First-principles data

We ran HSE06@PBE on zinc-blende tin carbide and found that its computed band gap Eg is 1.37 eV.

When a (10-10) slab of hexagonal cadmium telluride (12.1 Å film) is calculated with HSE06@PBE, the computed band gap Eg is 1.82 eV. In experiments on CdTe (wurtzite, P63mc), the band gap is 1.53 eV (nanostructure, micro-photoluminescence).

We ran HSE06@PBE on a two-dimensional structure of niobium pentoxide (P2₁/m, #11) (2 layers) and found that its computed band gap Eg is 4.68 eV. Measurements on Nb2O5 (phase not stated) find a band gap of 3.4 eV (n-type).

When InGaSTe (C2, #5) is calculated with HSE06@PBE, the computed band gap Eg is 1.20 eV.

We ran PBEsol on a (100) slab of ordered Si₁.₅Ge₀.₅C (I-4m2, #119) (6.5 Å film) and found that its computed band gap Eg is 0.00 eV.

When Sc₂GaAlO₆ (R3, #146) is calculated with TPSS, the computed band gap Eg is 4.81 eV.

When a two-dimensional structure of Al₃GaSe₂S₂ is calculated with HSE06@PBE, the computed band gap Eg is 2.76 eV.

When the (111) surface of antifluorite Li2S (Fm-3m) (13.2 Å film) is calculated with PW91, the computed band gap Eg is 3.65 eV.

When a two-dimensional structure of W₂MoS₆ (Cm, #8) (2 layers) is calculated with HSE06@PBE, the computed band gap Eg is 1.86 eV.

When a (10-10) slab of ordered Mg₀.₅Zn₀.₅Se (P6₃mc, #186) (3.6 Å film) is calculated with HSE06, the computed band gap Eg is 3.50 eV.

When a (11-20) slab of delta-tungsten mononitride (5.7 Å film) is calculated with revPBE, the computed band gap Eg is 0.00 eV.

When a sheet of WCSe (Pmn21) (2 layers) is calculated with LDA, the computed band gap Eg is 0.00 eV.

We ran PBE0@PBE on a two-dimensional structure of BiSbSeTe₂ (R3m, #160) (3 layers) and found that its computed band gap Eg is 0.86 eV.

We ran HSE06@PBE on a (11-20) slab of ordered Cd₀.₇₅Zn₀.₂₅Se (P3m1, #156) (8.4 Å film) and found that its computed band gap Eg is 2.50 eV.

When a (11-20) slab of boron phosphide (R-3m, #166) (9.7 Å film) is calculated with HSE06, the computed band gap Eg is 1.12 eV. Experimentally, bulk BP (phase not stated) has a band gap of 2.1 eV (indirect, approximate).

When a (10-11) slab of Y₂TeO₆ (R-3, #148) (4.9 Å film) is calculated with HSE06@PBE, the computed band gap Eg is 4.68 eV.